## V4NO [I41md]
optB86b-vdW results
calculated band gap: 0.0 eV

## B1 CdTe, +1.6% uniaxial deformation along [001], cell otherwise fixed
rMS-RPBEl results
calculated band gap: 0.0 eV
experimental value: unstrained CdTe (F-43m): band gap 1.44 eV

## La2Zr2O7 [Fd-3m], 6 GPa
HSE12 results
calculated band gap: 6.1 eV

## Rb5AuO2Se [P4/mmm]
DD-PBE0 results
calculated band gap: 3.5 eV

## H4GeNCl3 [R3], in the H4SnNCl3 lattice
DD-r2SCANH results
calculated band gap: 5.3 eV

## Na2CdGeS4 [Pmn21]
HSE06 results
calculated band gap: 3.0 eV

## Ba4CaO5 [I4/m], on the lattice of Sr4CaO5
HSE06 results
calculated band gap: 3.3 eV

## V2GaB [P63/mmc], in the V2GaC lattice
HSE06 results
calculated band gap: 0.0 eV